Calculated properties

formula; symmetry; case; theory; remark; result; observed
WF5; C2/c; +2.4% biaxial strain in the (001) plane, other dimensions held; r2SCAN+rVV10; -; lowest zone-center optical phonon frequency (negative if imaginary) 64.23 cm⁻¹; -
triclinic AlPS2Se2; P1; -; N12; doubtful: it includes the strain energy of another functional's geometry; E_form -0.41 eV per atom; -
monoclinic Pt2PdZrSc2; C2/c; -1% biaxial strain in the (001) plane; HSE06; -; calculated band-gap energy 0.00 eV; -
orthorhombic InYSe3; Pnma; -; GAM; -; harmonic average of the effective mass of holes over crystal directions 0.418 m0; -
TiNbZn6; P4/mmm; -; HSE06; -; average DOS within approximately ±0.2 eV of the Fermi level 0.446 states/eV per atom; -
cubic CuPd7; Fm-3m; -; OFR2; doubtful; average DOS within approximately ±0.2 eV of the Fermi level 1.487 states/eV per atom; -
monoclinic Na4SiCN4; C2/m; -; r2SCAN+D4; -; "relative permittivity εr (electronic contribution, averaged over directions) 3.120; polarization-averaged long-wavelength refractive index 1.766"; -
tetragonal BeBa2N2; I4/mmm; +0.75% uniaxial strain along [100]; GGA-PBEsol; -; volume 19.9 Å^3/atom; -
orthorhombic MnTe (manganese telluride); Cmc21; -; HSE06; -; calculated band-gap energy 2.91 eV; MnTe (P63/mmc): band gap = 1.3 eV (approximate)
rutile vanadium dioxide; -; -; vdW-DF-C09; -; "average DOS within approximately ±0.2 eV of the Fermi level 0.508 states/eV per atom; DOS spin polarization near EF 90.83 %; maximum local spin moment 1.009 Bohr magnetons"; -
tetragonal Mg2Li2SbP; P4mm; -; r²SCAN; -; calculated band-gap energy 1.22 eV; -
monoclinic BiPS2I2; Pm; -; r2SCAN+D3(BJ); -; "ρ_calc 4.883 g/cc; average nearest-neighbor distance ⟨dNN⟩ 2.597 angstrom; a-axis length 6.961 angstrom; unit-cell parameter b 3.932 angstrom; c lattice constant 6.968 angstrom; conventional unit-cell parameter β 95.89 °"; -
rhombohedral Zn2Hg2BeTe5; R3m; -; r2SCAN+D3(BJ); -; E_form -0.32 eV per atom; -
tetragonal InO (indium monoxide); I4/mmm; at 2 GPa; r²SCAN; -; calculated lowest direct bandgap 1.200 eV; -
B19 RhMo; Pmma; +2.4% uniaxial strain along [010]; HSE06; -; volume 14.4 Å^3/atom; -
CsNaIn2Br4; P2/m; -; EV93; -; me* 0.55 m0; -
Rb2Ag2SeTe; P-6m2; -3% biaxial strain in the (10-10) plane; HSE06; without LO-TO splitting; maximum zone-center phonon frequency (no LO-TO splitting) 163 cm⁻¹; -
monoclinic K3BP2; C2/c; -; r2SCAN+D3(BJ)-ATM; -; "relative permittivity εr (electronic contribution, averaged over directions) 4.049; polarization-averaged long-wavelength refractive index 2.012"; -
rhombohedral Zn7S6Se; R3m; -; PBEsol+D3(BJ); -; me* 0.16 m0; -
cubic HgRb2F6; Fm-3m; -; vdW-DF-cx; without LO-TO splitting; maximum zone-center phonon frequency (no LO-TO splitting) 437 cm⁻¹; -
PdAl; R-3m; -; vdW-DF2; -; average DOS within approximately ±0.4 eV of the Fermi level 0.342 states/eV per atom; -
hexagonal AgYAs; P63/mmc; on the lattice of YPdAs; GGA-PBEsol; -; "ab-plane electron-phonon resistivity at 300 K 61.93 micro-ohm cm; phonon resistivity ρph parallel to c at T = 300 K 39.36 micro-ohm cm; λ 0.645; electronic mean free path at T = 300 K 3.061 nm"; -
rhombohedral Al2Ga5P3Sb4; R3m; -; PET-OMAD-S+D3(BJ) (machine-learned potential); without LO-TO splitting; maximum zone-center phonon frequency (no LO-TO splitting) 434 cm⁻¹; -
monoclinic PtSe2 (platinum diselenide); C2/m; -; BEEF-vdW; doubtful: it relaxed to a cell whose proportions differ from the given one's by over 8%; volume 24.7 Å^3/atom; PtSe2 (P-3m1): volume = 20.18 Å³/atom (diffraction)